First-principles data

monoclinic GeSi$_{5}$ in C2/m, #12, -2% axial strain in the [010] direction | PET-OMAD-S (machine-learned potential) | strain-induced change in total energy: 3.520 meV/atom | σ (uniaxial, tension positive): -2.749 GPa
monoclinic In$_{3}$AlP$_{4}$ in Pm, #6, fixed In$_{3}$AlAs$_{4}$ cell | DFT (r2SCAN) | conduction-band effective mass: 0.08 m₀
Zn2SeTe in R3m | PET-MAD-S 1.6+D3(BJ) (machine-learned potential) | bulk modulus: 55 GPa
hexagonal Mn$_{3}$Fe$_{3}$Sn$_{2}$ in P$\bar{6}$m2, #187, (0001) in-plane biaxial strain of +3% | DFT (PBE) (remark: doubtful: the cell may not be fully relaxed) | lattice parameter c: 4.281 angstrom | mass per unit volume: 8.017 g/cm³ | avg. NN distance r$_{NN}$: 2.597 angstrom | d$_{min}$(Sn–first shell): 2.742 angstrom | maximum distance from Sn to its first-shell neighbors: 2.829 angstrom | perpendicular strain ε$_{⊥}$ along the (0001) normal: 0.195 %
cubic CdO in F$\bar{4}$3m, #216 | optB88-vdW | G$_{VRH}$: 15.26 GPa | aggregate Young's modulus Y (VRH): 43.59 GPa | elastic stiffness coefficient c$_{11}$: 108.1 GPa | elastic stiffness coefficient c$_{12}$: 97.67 GPa | elastic stiffness coefficient c$_{44}$: 30.17 GPa | polycrystalline Poisson's ratio ν (Hill average): 0.428
willemite-II Si$_{3}$N$_{4}$ | SevenNet-0 (machine-learned potential) | average volume per atom: 9.7 Å3/atom [expt.: Si3N4 (P63/m): volume 10.39 Å³/atom (200 K, diffraction)]
CsKCl2 in R-3m, +1% biaxial strain in the (0001) plane, other dimensions held | DFT (PBE) | strain-induced change in total energy: 0.315 meV/atom | average in-plane normal stress (+ tensile, − compressive): 0.294 GPa
orthorhombic BaSi in Cmcm, #63 | PBEsol+SOC | density of states within about 0.2 eV of the Fermi energy: 0.362 states/eV per atom | average electron speed at the Fermi level: 3.331 10⁵ m/s